Crystal & Symmetry & System & Theory & Remark & Result & measured \\
\hline
AgCuF6 & R-3 & -1.2% biaxial strain in the (11-20) plane & r2SCAN & - & atomic volume 12.2 Å³ per atom & - \\
MgIn$_{2}$Se$_{3}$S & P1 & - & PBEsol & - & total (electronic + ionic) dielectric constant 9.8 & - \\
LaMnFeSn$_{2}$ & I$\bar{4}$m2 & - & HSE03 & not the ground state & computed band gap E$_{g}$ 0.00 eV & - \\
IrSb & P6$_{3}$/mmc & +2.4% uniaxial strain along [1-100] & HSE06 & - & softest optical mode frequency at q = 0 (negative if unstable) 34.16 cm-1 & - \\
Al$_{2}$B$_{4}$As$_{3}$P$_{3}$ & Cm & - & HSE06 & - & atomic volume 15.4 Å³ per atom & - \\
Ga$_{3}$Al$_{4}$Sb$_{7}$ & R3m & - & r2SCAN & - & effective mass of electrons 0.07 mₑ & - \\
SrCa3Ge4 & Cm & - & PBEsol & - & computed band gap E$_{g}$ 0.00 eV & - \\
In$_{2}$Al$_{2}$NP$_{3}$ & Amm2 & -1.5% biaxial strain in the (001) plane & GFN1-xTB (tight binding) & - & energy difference ΔE with respect to the unstrained lattice 2.466 meV atom⁻¹; average in-plane stress (tensile positive) -1.245 GPa & - \\
Heusler ZrPd2Al & Fm-3m & +3% biaxial strain in the (001) plane & SCAN & - & DOS near E$_{F}$ (about ±0.2 eV) 0.627 states/eV per atom; average Fermi velocity 4.157 10⁵ m/s; energy difference ΔE with respect to the unstrained lattice 11.53 meV atom⁻¹; average in-plane stress (tensile positive) 3.848 GPa & - \\
MgLaPd$_{2}$Ge$_{2}$ & P$\bar{3}$m1 & - & SevenNet-l3i5 (machine-learned potential) & - & Voigt–Reuss–Hill shear modulus 23.50 GPa; E$_{Hill}$ 64.81 GPa; elastic stiffness c11 147.0 GPa; elastic stiffness c12 79.24 GPa; elastic stiffness c13 60.53 GPa; elastic stiffness c33 117.8 GPa & - \\
AuGa & P63/mmc & on the lattice of AuSn & MACE-MPA-0 (machine-learned potential) & - & softest optical mode frequency at q = 0 (negative if unstable) -27.92 cm-1 & - \\
Ti$_{4}$RhAg & P4/mmm & - & MACE-MPA-0 (machine-learned potential) & without LO-TO splitting & highest-frequency Γ mode without LO–TO splitting 307 cm-1 & - \\
AgCuCdSiTe4 & I-4 & - & r2SCAN & - & atomic volume 29.7 Å³ per atom & - \\
HfSe3 & P21/m & -0.75% uniaxial strain along [010] & rVV10 & doubtful: the smearing may have much effect on the result; without LO-TO splitting & highest-frequency Γ mode without LO–TO splitting 258 cm-1 & unstrained HfSe3 (P21/m): highest zone-centre phonon 296 cm⁻¹ (Ag diatomic Se-Se stretch, Raman) \\
Ca$_{3}$Cu$_{2}$O$_{5}$ & Immm & - & r2SCAN & - & formation energy from the elements -2.23 eV/atom & - \\
ordered Al$_{0.5}$In$_{0.5}$Sc & Cmcm & - & r2SCAN+rVV10+SOC & - & atomic volume 20.6 Å³ per atom & - \\
Lu$_{2}$AsBi & R$\bar{3}$m & +1.2% biaxial strain in the (0001) plane & r2SCAN & - & out-of-plane strain ε$_{⊥}$ for the (0001) orientation -0.922 % & - \\
RbCuSe & P6$_{3}$/mmc & - & PBEsol & - & atomic volume 25.4 Å³ per atom & - \\
Ag$_{2}$HgGeS$_{4}$ & I$\bar{4}$2m & -2% biaxial strain in the (001) plane & r2SCAN & without LO-TO splitting & highest-frequency Γ mode without LO–TO splitting 382 cm-1 & - \\
2H-YCuO$_{2}$ & - & +1.2% shear strain between [11-20] and [1-100] & DD-r2SCANH+SOC & - & computed lowest direct band-gap energy E$_{dir}$ 4.653 eV & - \\
ThOsH$_{6}$ & R$\bar{3}$m & +3% biaxial strain in the (10-10) plane, other dimensions held & PBEsol & - & total (electronic + ionic) dielectric constant 61.8 & - \\
ZnAlPTe & R3m & - & PET-OMat-S (machine-learned potential) & - & elastic stiffness c44 23.96 GPa; Poisson's ratio (Voigt–Reuss–Hill average) 0.283; longitudinal acoustic velocity (polycrystalline average) 4.865 km s⁻¹; polycrystalline transverse sound velocity 2.677 km s⁻¹; elastic-constant Debye temperature T$_{D}$ 305.1 K & - \\
CaAlLaGa & F-43m & - & LAK & - & computed band gap E$_{g}$ 0.00 eV & - \\
α-copper indium diselenide & - & +0.8% uniaxial strain along [110] & PBEsol & - & atomic volume 24.1 Å³ per atom & unstrained CuInSe2 (I-42d): volume 24.24 Å³/atom (diffraction) \\